At the GW (G₀W₀@PBE) level, Li2TaNbO6 in I4mm (+0.75% biaxial strain in the (001) plane) shows a theoretical band gap of 3.46 eV. At the DFT-LDA level, zirconium titanate in Cmmm (biaxially strained by -1.6% in the (100) plane) shows a theoretical band gap of 2.10 eV. When unstrained ZrTiO4 (alloy, Pbcn) is measured, the band gap is 3.65 eV (diffuse reflectance at room temperature). According to DFT (PBEsol), KTlAl2F8 in Cmmm has a theoretical band gap of 4.92 eV. At the hybrid DFT (HSE06) level, a sheet of PbPS3 shows a theoretical band gap of 2.85 eV. According to HSE06@PBE, In4Se3S in P-6m2 has a theoretical band gap of 1.00 eV. At the DFT (r2SCAN) level, Ir3CoAl6 in P3m1 shows a theoretical band gap of 0.00 eV. At the DFT-LDA level, a sheet of HfZrSnSe6 (+4.5% biaxial strain in its plane) shows a theoretical band gap of 0.58 eV. At the GW (G₀W₀@PBE) level, lutetium niobate in P-4m2 (remark: doubtful: the step to a band edge, which was taken from another method's bands, may not hold here) shows a theoretical band gap of 1.19 eV. According to PBEsol0, PbHgSe2 in P-6m2 (at 0.5 GPa) has a theoretical band gap of 0.71 eV. At the hybrid DFT (HSE06) level, Nb4As3P in P1 (P1 ordering, 38% unlike pairs) shows a theoretical band gap of 0.00 eV. At the GLLB-SC level, zinc silicon nitride in R3m shows a theoretical band gap of 1.85 eV. According to mBJ, ScInN2 in R-3m (-2.4% biaxial strain in the (0001) plane) has a theoretical band gap of 2.63 eV. At the RPBE+D3 level, lithium thiophosphate in I-42m (+2% [110] uniaxial strain, lateral dimensions fixed) shows a theoretical band gap of 2.89 eV. According to RPBE+D3, Na2BiSbO4 in C2 (C2 ordering, 67% unlike pairs) has a theoretical band gap of 1.35 eV. According to revPBE, zirconium silicate in Cmmm has a theoretical band gap of 1.53 eV. Measurements on ZrSiO4 (I41/amd) find a band gap of 7.1 eV (estimate from synchrotron-excited luminescence spectra). According to DFT (PBEsol), MgCuO2 in Cm has a theoretical band gap of 0.00 eV. At the hybrid DFT (HSE06) level, wurtzite indium phosphide shows a theoretical band gap of 1.10 eV. Measurements on InP (P63mc) find a band gap of 1.42 eV (nanostructure, 300 K, photoluminescence). At the GW (G₀W₀@PBE) level, monoclinic NiP2 in C2/c (+1.6% biaxial strain in the (100) plane, other dimensions held) (remark: doubtful: the k-points may have missed a band edge, or a crossing of bands) shows a theoretical band gap of 0.62 eV. As measured, unstrained NiP2 (C2/c) has an optical gap of 0.73 eV (298 K). At the AM05 level, cubic titanium carbide (at a pressure of 8 GPa) shows a theoretical band gap of 0.00 eV. At the DFT (r2SCAN) level, distorted inverse spinel lithium copper vanadate (biaxially strained by -4.5% in the (010) plane) shows a theoretical band gap of 0.43 eV. Measurements on LiCuVO4 (Imma) find an optical gap of 2.15 eV (single crystal, along b, ellipsometry on cooling). At the DFT (PBE) level, Ga2AlN3 in R3 shows a theoretical band gap of 2.41 eV. Measurements on Ga2AlN3 (alloy, P63mc) find a band gap of 4.09 eV (film, photoluminescence peak). At the DFT (r2SCAN) level, Cd2HfO4 in Pbam shows a theoretical band gap of 2.02 eV. According to HSE06@PBE, W2MoO9 in P-3m1 (biaxially strained by +3.6% in the (0001) plane) has a theoretical band gap of 1.82 eV. According to HSE06@PBE, zinc-blende GaN in F-43m (+2.4% biaxial strain in the (001) plane, other dimensions held) has a theoretical band gap of 2.57 eV. Measurements on unstrained GaN (zincblende, F-43m) find a band gap of 3.23 eV (298 K).